K₂MgBr₂I₂ [#139] by HSE => maximum zone-centre phonon frequency ω_max of the modelled cell 196.3 cm⁻¹
K₂HfCl₄Br₂ [#87] by r2SCAN+D3(BJ)-ATM (remark: doubtful) => conduction-band effective mass 1.96 m0
BaSi2 [P6/mmm] by GGA-PBEsol => lowest zone-center optical phonon frequency (negative if imaginary) -84.15 cm⁻¹
B2 RuSi, uniaxial [111] strain of -3.6% by r²SCAN => mean atomic volume 12.3 Å³ per atom
Ta2NbAsN2 [Amm2] by HSE => mean atomic volume 12.7 Å³ per atom
HfTiMoCu [P4mm], on the lattice of HfTiMoPd by TM => density of states within about 0.2 eV of the Fermi energy 0.962 states/eV per atom, mean Fermi velocity ⟨vF⟩ 3.424 10⁵ m/s
Ga₃Al₃Sb₄As₂ [#156] by GGA-PBEsol => G_Hill 33.03 GPa, Young's modulus (Voigt–Reuss–Hill average) 83.23 GPa, C11 107.5 GPa, C12 35.93 GPa, C13 29.35 GPa
IrAgCuAl [#216], in the IrPdCuAl lattice by r2SCAN+rVV10 => density of states within about 0.2 eV of the Fermi energy 0.323 states/eV per atom, mean Fermi velocity ⟨vF⟩ 8.036 10⁵ m/s
MgO [#136], uniaxial [110] strain of -1% by GGA-PBEsol => mean atomic volume 12.3 Å³ per atom [lab value: unstrained MgO (Fm-3m): volume = 9.35 Å³/atom (300 K, diffraction)]
ZrPtGa [#194] by HSE => lowest zone-center optical phonon frequency (negative if imaginary) 45.87 cm⁻¹
TiWPtAl3 [Amm2], -2% uniaxial strain along [010] by PET-MAD-S 1.6 (machine-learned potential) => lowest zone-center optical phonon frequency (negative if imaginary) 99.61 cm⁻¹
Ba₂Ca₂P₂O [#139] by mBEEF => mean atomic volume 26.2 Å³ per atom